Simulation summary

Task: estimate the PET-OMat-S (machine-learned potential) result for Nb4C3Hf (P63/mmc, hexagonal) (remark: without LO-TO splitting).
Answer: top zone-centre optical mode 625 cm⁻¹

Task: estimate the GFN1-xTB (tight binding) result for WS2 (P63/mmc) (+2% uniaxial strain along [11-20]) (remark: without LO-TO splitting).
Answer: top zone-centre optical mode 445 cm⁻¹
When unstrained WS2 (P63/mmc) is measured, the highest zone-centre phonon is 438.3 cm⁻¹ (powder, 300 K, infrared reflectance).

Q: What does GFN1-xTB (tight binding) give for Ge5Si7 (Pmm2, orthorhombic) (remark: without LO-TO splitting)?
A: The top zone-centre optical mode is 432 cm⁻¹.

Task: estimate the SevenNet-0 (machine-learned potential) result for BaPbF2I2 (R-3m) (remark: without LO-TO splitting).
Answer: top zone-centre optical mode 216 cm⁻¹

Task: estimate the PET-MAD-S 1.6 (machine-learned potential) result for SnGe3 (P3m1, trigonal) (remark: without LO-TO splitting).
Answer: top zone-centre optical mode 273 cm⁻¹

Q: What does r²SCAN give for Hg4SSe3 (P3m1, trigonal) (remark: without LO-TO splitting)?
A: The top zone-centre optical mode is 244 cm⁻¹.

Task: estimate the PET-MAD-S 1.6 (machine-learned potential) result for SnSi3C4 (P-43m) (+0.5% uniaxial strain along [111]) (remark: without LO-TO splitting).
Answer: top zone-centre optical mode 828 cm⁻¹

Task: estimate the PET-MAD-S 1.6+D3(BJ) (machine-learned potential) result for AlB7P8 (Imm2, orthorhombic) (remark: doubtful: it relaxed to a cell whose proportions differ from the given one's by over 8%; without LO-TO splitting).
Answer: top zone-centre optical mode 1142 cm⁻¹

Q: What does GGA-PBEsol give for ZrPbO3 (Amm2, orthorhombic) (+1.5% [010] uniaxial strain, lateral dimensions fixed) (remark: without LO-TO splitting)?
A: The top zone-centre optical mode is 536 cm⁻¹.

Q: What does GGA-PBE give for WZ GaAs (under biaxial strain of +3% in the (0001) plane, other dimensions fixed) (remark: without LO-TO splitting)?
A: The top zone-centre optical mode is 232 cm⁻¹.
Measurements on GaAs (P63mc) find a highest zone-centre phonon of 267 cm⁻¹ (nanostructure, Raman scattering at room temperature).

Task: estimate the GGA-PBE result for BaSrTi2O6 (P4mm) (remark: without LO-TO splitting).
Answer: top zone-centre optical mode 767 cm⁻¹

Q: What does r2SCAN+D3(BJ) give for chalcopyrite InLiS2 (remark: without LO-TO splitting)?
A: The top zone-centre optical mode is 393 cm⁻¹.
As measured, InLiS2 (Pna21) has a highest zone-centre phonon of 400.4 cm⁻¹ (single crystal, polarized infrared reflectivity fit).

Q: What does PET-OMat-S+D3(BJ) (machine-learned potential) give for Bi2AlGa (P-4m2, tetragonal) (-1% axial strain in the [001] direction) (remark: without LO-TO splitting)?
A: The top zone-centre optical mode is 297 cm⁻¹.

Task: estimate the PET-OMat-S (machine-learned potential) result for Pt3AgB (P6/mmm, hexagonal) (remark: without LO-TO splitting).
Answer: top zone-centre optical mode 612 cm⁻¹

Q: What does DFT-LDA give for AlScYN3 (P3m1, trigonal) (remark: without LO-TO splitting)?
A: The top zone-centre optical mode is 672 cm⁻¹.

Q: What does GGA-PBE give for SrAgOF (P4/nmm) (remark: without LO-TO splitting)?
A: The top zone-centre optical mode is 358 cm⁻¹.